Simulation summary

Within r2SCAN, ordered Cs0.5Rb0.5N3 (space group P4/nbm) is found to have a bulk modulus of 19 GPa.
Bi1 O4 Ta1 (space group C2/c) was studied in r2SCAN, where its bulk modulus equals 144 GPa.
Nd2VO4(PO4) (space group Pc) was studied in r2SCAN, where its bulk modulus equals 119 GPa.
Within r2SCAN, HgHf(BO3)2 (space group R-3) is found to have a bulk modulus of 139 GPa.
orthorhombic LaScO3 was studied in r2SCAN, where its bulk modulus equals 167 GPa.
Within r2SCAN, B2 Dy1 Re1 (space group Pnma) is found to have a bulk modulus of 217 GPa.
B1 Br1 H4 Tl2 (space group R3m) was studied in r2SCAN+rVV10, where its bulk modulus equals 21 GPa.
BaMg2S3 (space group Cmc21) was studied in r2SCAN, where its bulk modulus equals 47 GPa.
K1 La5 O18 Ti5 (space group R3) was studied in r2SCAN, where its bulk modulus equals 170 GPa.
Ba1 Bi1 K3 Te1 (space group P-6m2) was studied in r2SCAN+rVV10, where its bulk modulus equals 20 GPa.
Within r2SCAN, Dy4 S6 Ti1 (space group C2/m) is found to have a bulk modulus of 76 GPa.
Within r2SCAN, GdRh3B2 (space group P6/mmm) is found to have a bulk modulus of 218 GPa.
Within r2SCAN, Na2Sr2Ti4VSi2O16(PO4) (space group P1) is found to have a bulk modulus of 104 GPa.
alpha-PbO2-type SnO2 was studied in r2SCAN, where its bulk modulus equals 200 GPa. In experiments on SnO2 (Pbcn), the bulk modulus is 208 GPa (powder, X-ray diffraction in a diamond anvil cell).
Cl3 Cs1 (space group Pnma) was studied in r2SCAN+rVV10, where its bulk modulus equals 14 GPa.
brannerite-type ZnV2O6 (space group C2/m) was studied in r2SCAN+rVV10, where its bulk modulus equals 103 GPa. Measurements on it find a bulk modulus of 129 GPa (monoclinic ambient phase, 300 K, high-pressure synchrotron powder XRD).